First-principles data

HSE06 predicts that Sn2Cd2SeTe3 (R3m) (remark: doubtful: it includes the strain energy of another functional's geometry) has a formation energy of -0.36 eV/atom.
PBEsol+DMFT gives tetragonal LuRu2Ga2B (#123) a largest lasting moment of a d shell in the paramagnet of 0.000 μB, a largest instantaneous moment of a d shell of 1.461 μB and a mass enhancement of the quasiparticles of 1.084.
WC predicts that D022-Mn3Ga (+2% uniaxial strain along [001], other dimensions held) has a density of states within about 0.2 eV of the Fermi level of 0.748 states/eV per atom, a mean Fermi velocity of 2.917 10⁵ m/s, a spin polarisation near the Fermi level of -57.82 % and a largest spin moment on one atom of 3.070 μB. As measured, unstrained Mn3Ga (I4/mmm) has an ordered moment of 2 μB (powder, for Mn, neutron diffraction).
PBEsol predicts that SnZrBr6 (R-3) has a computed smallest direct gap of 1.754 eV.
r2SCAN+rVV10+SOC gives tetragonal Zn4SSe2Te (#121) a formation energy of -0.78 eV/atom.
GW (G0W0@r2SCAN) predicts that CaPdTe (F-43m) has a computed band gap of 0.50 eV.
rVV10 predicts that monoclinic ordered In1.5Ga0.5Te5 (#8) has a formation energy of -0.19 eV/atom.
PET-OMAD-S (machine-learned potential) gives reidite (ZrSiO4) (I41/a) a bulk modulus of 235 GPa. Measurements on ZrSiO4 (phase not stated) find a bulk modulus of 228 GPa.